DFT (PBE) gives Zn4MgO5 (R3m) (+1.5% (0001) biaxial strain) a harmonic average of the effective mass of holes over crystal directions of 0.540 m_e, an E_strain of 3.907 meV per atom and an average in-plane stress (σxx + σyy)/2 (tensile > 0) of 3.471 GPa.

AM05 predicts that Pd2CoTi3Ge3 (Amm2) (+1% strain along the [100] axis, no transverse cell relaxation) has a mean density of states in a window of roughly ±0.2 eV centred on EF of 0.773 states/eV per atom.

PET-MAD-S 1.6 (machine-learned potential) gives a sheet of As2S3 (-2% uniaxial strain in its plane, at right angles to a shortest lattice vector) (remark: doubtful: it relaxed to a cell whose proportions differ from the given one's by over 8%) a minimum optical phonon frequency ω_min at the Γ point (imaginary modes negative) of 30.56 cm^-1.

DFT (PBEsol) predicts that Nb2CSn MAX phase (P63/mmc) has an average volume per atom of 15.5 Å3/atom.

Experiment gives MnS (Fm-3m) an ordered moment of 4.54 μB (for Mn, at 4.2 K, by neutron diffraction). DFT (r2SCAN) predicts that MnS (Fm-3m) (remark: not the ground state) has a mean density of states in a window of roughly ±0.2 eV centred on EF of 0.346 states/eV per atom, a mean Fermi speed of 6.070 10⁵ m/s, a degree of spin polarisation around EF of 22.20 % and a largest atomic spin magnetic moment of 4.277 μB.

In the lab, Ru (P63/mmc) at ambient pressure shows a volume of 13.57 Å³/atom (diffraction). EAM (force field) gives Ru (6 GPa) an average volume per atom of 13.4 Å3/atom.

DFT (PBE) predicts that GaInY2O6 (P-6m2) has a ΔHf of -2.65 eV per atom.

Experiment gives Rh3Hf (Pm-3m) at ambient pressure a volume of 14.96 Å³/atom (diffraction). RPBE predicts that L12 Rh3Hf (4 GPa) has an average volume per atom of 15.4 Å3/atom.

DFT (LDA) gives SnSi3C4 (P3m1) an average volume per atom of 11.3 Å3/atom.

DFT (LDA) predicts that a sheet of GaTe (-2.4% biaxial strain in its plane) has an E_vac − E_VBM of 5.30 eV.

DFT (PBEsol) predicts that AlLi3H6 (R-3) (+3% uniaxial strain parallel to [0001]) has an electron band mass of 0.60 m_e.

PET-MAD-S 1.6 (machine-learned potential) gives BAlSbAs (Pmc21) (Pm configuration, 67% heteroatomic pairs) an average volume per atom of 20.5 Å3/atom.